Computed values

N12 predicts that stannite-type CdCu2SiTe4 has a V/N of 27.5 Å³ per atom.
DFT-r2SCAN predicts that tetragonal SrC2 (space group I4/mmm) (+1% biaxial strain in the (100) plane) has a V/N of 19.4 Å³ per atom. In the lab, unstrained SrC2 (I4/mmm) shows a volume of 19.09 Å³/atom (diffraction).
DFT-r2SCAN predicts that AlGa3InSb5 (space group R3m) (+2% biaxial strain in the (0001) plane) has a frequency of the lowest Γ-point optical mode (negative values denote imaginary frequencies) of 31.47 1/cm.
DFT-HSE06 predicts that Li6ZrSn (space group Amm2) (on the lattice of Mg6ZrSn) has a calculated bandgap of 0.00 eV.
MGGAC gives Pb2Mg2SSe3 (space group P3m1) an electron effective mass m* of 0.49 mₑ.
rVV10 gives BiSb3STe5 (space group Pm) a V/N of 33.2 Å³ per atom.
evGW0@r2SCAN gives Cs2SbOF5 (space group I4mm) a calculated minimum vertical band gap of 7.269 eV.
DFT (LDA) gives Cd2Si2P3As (space group C2) an electron effective mass m* of 0.33 mₑ.
DFT-r2SCAN predicts that InZnScLu (space group I4/mmm) (+1.5% biaxial strain in the (110) plane) has a V/N of 21.7 Å³ per atom.
DD-r2SCANH gives Al4InP3As2 (space group R3m) (at 1.5 GPa) a calculated bandgap of 2.06 eV.
DFT-PBEsol gives RbCsBr2F2 (space group I4mm) a Hill shear modulus of 7.62 GPa, a Young's modulus (Voigt–Reuss–Hill average) of 20.32 GPa, an elastic stiffness c11 of 27.42 GPa, an elastic stiffness c12 of 12.73 GPa and an elastic stiffness c13 of 12.97 GPa.
DFT-PBEsol gives Ag2AsS3 (space group Imm2) (-4.5% biaxial strain in the (100) plane) a frequency of the lowest Γ-point optical mode (negative values denote imaginary frequencies) of 40.42 1/cm.
DFT-PBEsol gives AlGaBa2 (space group R3m) an E_form of -0.31 eV/atom.
DFT-HSE06 predicts that ZnSiPSb (space group Cc) (+0.75% biaxial strain in the (001) plane) has a calculated minimum vertical band gap of 1.385 eV.
DFT-r2SCAN gives Ti3Rh (space group Pm-3n) a V/N of 15.6 Å³ per atom.
WC gives SnAuIn (space group F-43m) (on the lattice of InNiSn) a near-Fermi-level density of states (DOS, window half-width ≈ 0.2 eV) of 0.250 states/eV per atom and a Fermi-surface average of v_F of 11.47 10⁵ m/s.
DFT (LDA) predicts that Co2PtFe3 (space group Cmmm) has a near-Fermi-level density of states (DOS, window half-width ≈ 0.2 eV) of 1.408 states/eV per atom, a spin polarization near E_F of -10.69 % and a largest atomic spin magnetic moment of 2.414 Bohr magnetons.
OFR2 predicts that CoRbSe2 (space group I-4m2) (remark: doubtful) has a Fermi-surface average of v_F of 3.105 10⁵ m/s.
DFT-HSE06 gives Sr2ThLi2S5 (space group C2/m) a V/N of 23.2 Å³ per atom.
DFT-HSE06 gives MoGeSi (space group P-62m) a near-Fermi-level density of states (DOS, window half-width ≈ 0.2 eV) of 0.458 states/eV per atom.
B1WC gives Sn2MgS3 (space group Immm) a calculated bandgap of 0.53 eV.
DFT (LDA) predicts that Cu3Zn (space group Pmm2) (remark: doubtful: it includes the strain energy of another functional's geometry) has an E_form of -0.06 eV/atom. As measured, Cu3Zn (phase not stated) has a formation enthalpy of -30.1 kJ/mol (298 K).
rVV10 gives NiCoS2 (space group P-4m2) (+0.5% uniaxial strain along [100]) a calculated bandgap of 0.00 eV.
Stillinger-Weber (force field) gives Zn3Hg4CdTe8 (space group P3m1) (remark: without LO-TO splitting) a highest-frequency Γ mode without LO–TO splitting of 268 1/cm.